LuCo$_2$Ge$_2$ (space group No. 139), +3% uniaxial strain along [001], other dimensions held
functional: HSE06
DOS within ~0.2 eV of E$_F$: 0.233 states/eV per atom
E(ε) − E(0): 10.02 meV atom⁻¹
σ (uniaxial, tension positive): 6.802 GPa

BaCdOPo (space group No. 186), +0.75% biaxial strain in the (10-10) plane
functional: PBEsol
frequency of the lowest Γ-point optical mode (negative values denote imaginary frequencies): 27.76 cm⁻¹

In$_2$AlGaSbAs$_3$ (space group No. 8)
functional: HSEsol+SOC
reciprocal of the direction-averaged inverse hole effective mass: 0.094 m_0
ΔE$_{mix}$ vs. Cm In$_2$Al$_2$SbAs$_3$ and Cm In$_2$Ga$_2$SbAs$_3$: 9.937 meV atom⁻¹

CoPt$_3$ (space group No. 12), +2.4% biaxial strain in the (001) plane
functional: MEAM (force field)
cell volume per atom: 14.6 Å3/atom
lab value: unstrained CoPt3 (Pm-3m): volume = 14.06 Å³/atom (diffraction)

MgCdZn2S4 (space group I-42m), +0.75% uniaxial strain along [110]
functional: PBEsol
cell volume per atom: 21.4 Å3/atom

PdCuS$_2$ (space group No. 53), on the lattice of PtCuS2
functional: r2SCAN
DOS within ~0.2 eV of E$_F$: 0.280 states/eV per atom

VRu$_2$ (space group No. 71), -1.6% biaxial strain in the (100) plane
functional: r2SCAN
d$_{max}$ from Ru to its first coordination shell: 2.758 Å
perpendicular strain ε$_⊥$ along the (100) normal: 1.742 %

Cs$_2$CdGeCl$_6$ (space group No. 225)
functional: PBEsol
C44: 12.17 GPa
ν (Hill average): 0.299
polycrystalline P-wave velocity: 3.732 km s⁻¹
transverse elastic wave velocity in the polycrystal: 1.998 km s⁻¹
Debye temperature (elastic): 217.6 K

Rh$_2$CuSi$_2$ (space group No. 127)
functional: LDA
enthalpy of formation: -0.59 eV per atom

MnRh (space group Pm-3m)
functional: LDA (VWN)
remark: not the ground state
net spin moment: 0.00 Bohr magnetons per atom

Sb$_2$O$_2$S (space group No. 58)
functional: r2SCAN
theoretical bandgap energy: 0.87 eV

Sr2ScNbO6 (space group R-3)
functional: PBEsol
enthalpy of formation: -3.22 eV per atom

PdNi2Sn (space group P4/mmm)
functional: AM05
cell volume per atom: 13.7 Å3/atom

Ca$_5$Pd (space group No. 189)
functional: HSE03
remark: without LO-TO splitting
highest Γ-point phonon frequency: 202 cm⁻¹

CrAu$_5$ (space group No. 65), -2.25% biaxial strain in the (001) plane
functional: PBEsol
cell volume per atom: 16.4 Å3/atom

MgAgZn$_2$ (space group No. 123)
functional: MS2
remark: doubtful: it includes the strain energy of another functional's geometry
enthalpy of formation: -0.07 eV per atom

HfNi$_6$Ga (space group No. 123)
functional: HSE06
DOS within ~0.2 eV of E$_F$: 0.495 states/eV per atom

Mg2TiCu (space group I4/mmm), on the lattice of Mg2ZrCu
functional: r2SCAN
DOS within ~0.2 eV of E$_F$: 0.596 states/eV per atom

MgSc$_2$Cd (space group No. 123), on the lattice of MgSc2In
functional: PBEsol
ρ(300 K): 31.7 micro-ohm cm

Pd$_2$AgAl (space group No. 123)
functional: r2SCAN
DOS within ~0.2 eV of E$_F$: 0.278 states/eV per atom
Fermi-surface average of v$_F$: 8.965 10⁵ m/s
VRH shear modulus G: 52.48 GPa
E$_{VRH}$: 140.8 GPa
C11: 217.4 GPa
C12: 103.2 GPa

Ag$_2$SnSb (space group No. 225)
functional: HSE06
cell volume per atom: 22.7 Å3/atom

Ba$_2$AlNbO$_6$ (space group No. 225)
functional: MACE-MPA-0+D3(BJ) (machine-learned potential)
remark: without LO-TO splitting
highest Γ-point phonon frequency: 751 cm⁻¹

CdZn$_3$Te$_4$ (space group No. 25)
functional: r2SCAN
theoretical bandgap energy: 1.53 eV

CdHgS2 (space group P-4m2), 1 + 1 superlattice
functional: HISS
theoretical bandgap energy: 1.63 eV